In the lab, Li2ZnGe (F-43m) shows a volume of 14.28 Å³/atom (diffraction). Calculations on Li2ZnGe [No. 216] with PBEsol yield a V/N of 14.0 Å³ per atom.
Calculations on rock-salt scandium nitride (at 4 gigapascals) with LDA yield a near-Fermi-level density of states (DOS, window half-width ≈ 0.2 eV) of 0.038 states/eV per atom.
Measurements on ScSb (Fm-3m) find a formation enthalpy of -224 kJ/mol (298 K, direct synthesis calorimetry). With PBE, we obtain for rock-salt scandium antimonide a ΔH_f of -0.97 eV per atom.
With PBEsol, we obtain for In2GaAs2Sb [No. 119] (remark: without LO-TO splitting) an ω_max(Γ) of 229 cm-1.
Calculations on half-Heusler LiMgAs with LDA yield a V/N of 18.7 Å³ per atom.
With r²SCAN, we obtain for ordered Zr0.75Ti0.25N [No. 65] a near-Fermi-level density of states (DOS, window half-width ≈ 0.2 eV) of 0.390 states/eV per atom.
Measurements on unstrained RuO2 (C4 (rutile) type, P42/mnm) find a = 4.52, c = 3.12 Å. Measurements on unstrained RuO2 (tetragonal, P42/mnm) find a density of 6970 kg/m³, or 6.97 g/cm³ (298 K). Calculations on rutile ruthenium(IV) oxide (-1.5% (001) biaxial strain) with PBEsol yield a cell length a of 4.399 angstrom, a lattice constant c of 3.126 angstrom, a theoretical density of 7.304 g/cc, an average nearest-neighbor distance of 1.914 angstrom, a shortest bond length from O to its first coordination sphere of 1.914 angstrom and a longest O–neighbour distance in the first coordination sphere of 1.969 angstrom.
Experiment gives BAs (F-43m) a smallest direct gap of 4.12 eV (zinc blende, 300 K, spectroscopic ellipsometry). With PBEsol, we obtain for cubic BAs [F-43m] a calculated direct gap E_g,dir of 3.239 eV.